r²SCAN predicts that RbNaTcF6 in P-31c, trigonal has a mean atomic volume of 18.4 Å^3/atom.
r²SCAN+rVV10 predicts that BiTeBr in P3m1, trigonal has a mean atomic volume of 35.1 Å^3/atom.
r²SCAN+U+rVV10 predicts that Rb2Fe2Br7 in P1, triclinic has a mean atomic volume of 34.4 Å^3/atom.
r²SCAN gives Bi4(BO3)4(O2) in P-1, triclinic a mean atomic volume of 13.2 Å^3/atom.
r²SCAN gives CaPt3In2 in P6/mmm a mean atomic volume of 20.3 Å^3/atom.
r²SCAN gives ZrNi2Pt in P4/mmm, tetragonal a mean atomic volume of 14.1 Å^3/atom.
r²SCAN gives LaAgGa6 in P4/mmm, tetragonal a mean atomic volume of 19.8 Å^3/atom.
r²SCAN+rVV10 predicts that Ca4Ag3Bi8 in P-4m2, tetragonal has a mean atomic volume of 27.9 Å^3/atom.
r²SCAN+rVV10 predicts that PuI3Br in Imma has a mean atomic volume of 41.9 Å^3/atom.
r²SCAN+rVV10 gives CaCdSbI in R-3m, rhombohedral a mean atomic volume of 33.3 Å^3/atom.
r²SCAN gives V3W2Mo in Cmmm, orthorhombic a mean atomic volume of 14.5 Å^3/atom.
r²SCAN predicts that Pt2AuZn6 in C2/m has a mean atomic volume of 14.4 Å^3/atom.
r²SCAN predicts that WMoRu6 in P-6m2 has a mean atomic volume of 14.0 Å^3/atom.
r²SCAN gives CaMgS2 in R-3m, rhombohedral a mean atomic volume of 20.2 Å^3/atom.
r²SCAN predicts that NiCu5Zn4 in P4/mmm, tetragonal has a mean atomic volume of 12.1 Å^3/atom.
r²SCAN predicts that Ag2Zn6Ga3 in P-1, triclinic has a mean atomic volume of 15.8 Å^3/atom.
r²SCAN gives V6CoRu in Pm-3, cubic a mean atomic volume of 12.8 Å^3/atom.
r²SCAN predicts that Sc2Cr4Fe3C3 in C2/c, monoclinic has a mean atomic volume of 11.7 Å^3/atom.
r²SCAN+U gives CsLi2UBr6 in C2/c a mean atomic volume of 39.5 Å^3/atom.
r²SCAN+U predicts that LiCaWF8 in I-4, tetragonal has a mean atomic volume of 12.1 Å^3/atom.
r²SCAN+U gives Ac3PuO7 in Cmcm, orthorhombic a mean atomic volume of 17.5 Å^3/atom.
r²SCAN predicts that Th2PON in P3m1 has a mean atomic volume of 19.4 Å^3/atom.
r²SCAN gives CdBeSe2 in Pmc21 a mean atomic volume of 22.4 Å^3/atom.
r²SCAN gives In7Sn4Bi in C2/m, monoclinic a mean atomic volume of 27.5 Å^3/atom.
r²SCAN+rVV10 gives C9H3Co2FO6 in C2/c, monoclinic a mean atomic volume of 10.7 Å^3/atom. Measurements on it find a volume of 11.00 Å³/atom (150 K, diffraction).
r²SCAN+rVV10 gives K3CeU3Te8 in R-3m, rhombohedral a mean atomic volume of 38.7 Å^3/atom.
r²SCAN predicts that VNiAs2 in Pnma has a mean atomic volume of 14.1 Å^3/atom.
r²SCAN predicts that Tb5Tl3 in P63/mcm has a mean atomic volume of 29.3 Å^3/atom. Measurements on it find a volume of 28.78 Å³/atom (diffraction).
r²SCAN+U gives Ti3O5 in P1, triclinic a mean atomic volume of 11.8 Å^3/atom. Measurements on Ti3O5 (Cmcm) find a volume of 10.77 Å³/atom (diffraction).
r²SCAN predicts that La12Ni6Al in Im-3, cubic has a mean atomic volume of 27.8 Å^3/atom.
r²SCAN gives Sr2MgAg4Sn3 in P-4m2 a mean atomic volume of 25.1 Å^3/atom.
r²SCAN gives Fe3GaB in C2/m, monoclinic a mean atomic volume of 11.0 Å^3/atom.